Computed values

At the rigid-ion Morse (force field) level, MgNi2O3 (P-3m1, trigonal) shows a volume of 9 Å³ per atom.

According to DFT (PBEsol), rock-salt TaC (Fm-3m, cubic) has a volume of 11 Å³ per atom. When it is measured, the volume is 11.04 Å³/atom (diffraction).

At the PET-OMat-S (machine-learned potential) level, SrCaMn2Bi4 (P4mm, tetragonal) (-1.2% strain applied along the [100] axis) (remark: not the ground state) shows a volume of 29 Å³ per atom.

According to PBE+D3, BiSbSeTe2 (R3m, rhombohedral) (at a pressure of 1.5 GPa) has a volume of 31 Å³ per atom.

According to DFT (r2SCAN), TaNbO4 (P2_1/c, monoclinic) has a volume of 12 Å³ per atom.

According to PBE+D3(BJ), AlBN2 (R3, rhombohedral) has a volume of 11 Å³ per atom.

According to DFT (PBEsol), Mo2BC (I-4m2, tetragonal) (biaxially strained by +2% in the (001) plane) has a volume of 10 Å³ per atom.

According to GFN1-xTB (tight binding), MgAg6Cl8 (Fm-3m, cubic) (biaxially strained by -1.6% in the (110) plane) has a volume of 22 Å³ per atom.

At the DFT (PBE) level, Fe2SeTe (P-6m2, hexagonal) shows a volume of 18 Å³ per atom.

At the DFT (PBE) level, TlGaSe2 (I222, orthorhombic) shows a volume of 28 Å³ per atom. Experimentally, TlGaSe2 (I4/mcm) has a volume of 26.01 Å³/atom (diffraction).

According to PET-MAD-S 1.6 (machine-learned potential), Si8Ge7C (F-43m, cubic) (biaxially strained by -1% in the (001) plane) has a volume of 19 Å³ per atom.

At the DFT (PBEsol) level, Cs2GeSnBr2Cl4 (I4/mmm, tetragonal) shows a volume of 32 Å³ per atom.

According to DFT (PBE), Ho4Ni13B4 (Cmmm, orthorhombic) has a volume of 13 Å³ per atom.

According to PET-MAD-S 1.6 (machine-learned potential), Hf5Ga3 (P6_3/mcm, hexagonal) (biaxially strained by -1.2% in the (0001) plane) has a volume of 19 Å³ per atom. In the lab, unstrained Hf5Ga3 (P63/mcm) shows a volume of 19.48 Å³/atom (diffraction).

At the MACE-MPA-0 (machine-learned potential) level, Ni3Cu3Sn2 (R3m, rhombohedral) (at a pressure of 3 GPa) shows a volume of 13 Å³ per atom.

At the PET-OMat-S (machine-learned potential) level, Mn5FeSn2 (Amm2, orthorhombic) (-2% strain applied along the [010] axis) shows a volume of 13 Å³ per atom.